Simulation summary

According to HSE06 hybrid DFT, BeCdS2 (I-42d, No. 122) has a calculated direct band gap of 3.55 eV, a calculated Eg^SOC of 3.54 eV, a density ρ of 4.06 g/cc and an energy relative to competing phases of 45 meV atom⁻¹. According to HSE06 hybrid DFT, Ce2SrO4 (Cmcm, No. 63) has a calculated direct band gap of 1.78 eV. According to HSE06 hybrid DFT, NbGaSr2O6 (I4/m, No. 87) has a calculated direct band gap of 4.96 eV and a calculated Eg^SOC of 4.92 eV. As measured, NbGaSr2O6 (I4/m) has a band gap of 3.8 eV (powder, diffuse reflectance). According to HSE06 hybrid DFT, BeZnO2 (I-42d, No. 122) has a calculated direct band gap of 4.62 eV. According to HSE06 hybrid DFT, BiNaTeS (P4/nmm, No. 129) has a calculated direct band gap of 1.09 eV and a calculated Eg^SOC of 0.39 eV. At the r2SCAN meta-GGA level, Ca5Al6V4O24 (I4122) shows a calculated direct band gap of 3.12 eV. At the HSE06 hybrid DFT level, BiScO3 (Pnma) shows a calculated direct band gap of 3.45 eV. According to HSE06 hybrid DFT, Sc2Ac3AsS6 (Cmc21, No. 36) has a calculated direct band gap of 1.66 eV and a calculated Eg^SOC of 1.65 eV. At the HSE06 hybrid DFT level, LuKO2 (R-3m, No. 166) shows a calculated direct band gap of 5.45 eV. According to HSE06+D3, aluminum thiophosphate (AlPS4) (I-4, No. 82) has a calculated direct band gap of 3.77 eV and a density ρ of 2.44 g/cc. According to r2SCAN meta-GGA, VAgF6 (P21/c, No. 14) has a calculated direct band gap of 1.16 eV. According to HSE06 hybrid DFT, RhZn2AgO4 (P-3m1, No. 164) has a calculated direct band gap of 2.19 eV, a calculated Eg^SOC of 2.12 eV, a density ρ of 6.81 g/cc and an energy relative to competing phases of 21 meV atom⁻¹. At the HSE06 hybrid DFT level, Aurivillius-phase calcium bismuth tantalate (Cmc21, No. 36) shows a calculated direct band gap of 4.30 eV and a calculated Eg^SOC of 4.04 eV. According to HSE06 hybrid DFT, TiLi2N2 (Ibca, No. 73) has a calculated direct band gap of 2.81 eV. According to r2SCAN+rVV10, In2AlN3 (I-4m2) has a calculated direct band gap of 0.84 eV. According to HSE06 hybrid DFT, gadolinium pyrogermanate (Gd2Ge2O7) (P1, No. 1) has a calculated direct band gap of 5.21 eV. At the HSE06 hybrid DFT level, calcium diphosphate (Ca2P2O7) (C2/c, No. 15) shows a calculated direct band gap of 7.37 eV. At the HSE06+D3 level, silicon diselenide (SiSe2) (P42/nmc, No. 137) shows a calculated direct band gap of 1.85 eV, a calculated Eg^SOC of 1.82 eV, a density ρ of 4.32 g/cc and an energy relative to competing phases of 34 meV atom⁻¹. In experiments on SiSe2 (phase not stated), the band gap is 2.4 eV and the density is 3.665 g/cm³. At the HSE06 hybrid DFT level, zircon-type lutetium arsenate shows a calculated direct band gap of 5.98 eV and a calculated Eg^SOC of 5.98 eV. According to HSE06 hybrid DFT, Ga3O7P (R3m, No. 160) has a calculated direct band gap of 5.43 eV and a calculated Eg^SOC of 5.43 eV. At the HSE06 hybrid DFT level, HfInCuS4 (Imma, No. 74) shows a calculated direct band gap of 1.26 eV. According to HSE06 hybrid DFT, Ba4O5 (R-3m, No. 166) has a calculated direct band gap of 3.71 eV. According to HSEsol, MgCs2GeTe2Se2 (P-421m, No. 113) has a calculated direct band gap of 2.15 eV, a calculated Eg^SOC of 1.90 eV, a density ρ of 4.71 g/cc and an energy relative to competing phases of 48 meV atom⁻¹. According to HSE06 hybrid DFT, W3TaCuSe2S6 (P63mc, No. 186) has a calculated direct band gap of 1.52 eV.